{"formula": "Cu2CdSnO4", "sg": "P-3m1", "case": "+1.6% biaxial strain in the (11-20) plane", "xc": "MACE-MPA-0 (machine-learned potential)", "cell volume per atom [Å³ per atom]": 15.2}
{"formula": "ordered In0.5Al0.5Sb", "sg": "Amm2, No. 38", "xc": "PBE+D3(BJ)", "remark": "doubtful: it relaxed to a cell whose proportions differ from the given one's by over 8%", "cell volume per atom [Å³ per atom]": 25.4}
{"formula": "TiNbCl6", "sg": "Fm-3m, No. 225", "case": "at 1 GPa", "xc": "PET-OMAD-S (machine-learned potential)", "cell volume per atom [Å³ per atom]": 26.6}
{"formula": "LiBaB3S6", "sg": "Cc, No. 9", "xc": "PET-OMat-S (machine-learned potential)", "cell volume per atom [Å³ per atom]": 23.4, "experiment": "volume 22.00 Å³/atom (diffraction)"}
{"formula": "RuAl2", "sg": "P-3m1, No. 164", "xc": "DFT (PBEsol)", "cell volume per atom [Å³ per atom]": 14.7}
{"formula": "B2AsSb", "sg": "R3m", "xc": "DFT (PBE)", "cell volume per atom [Å³ per atom]": 16.6}
{"formula": "ordered Ge0.5Sn1.5SiN4", "sg": "C2, No. 5", "case": "-1.5% biaxial strain in the (001) plane", "xc": "DFT (PBEsol)", "cell volume per atom [Å³ per atom]": 12.0}
{"formula": "ordered Hf0.5Zr0.5N", "sg": "P-6m2, No. 187", "case": "P-6m2 order with 50% unlike pairs", "xc": "AM05", "cell volume per atom [Å³ per atom]": 11.5}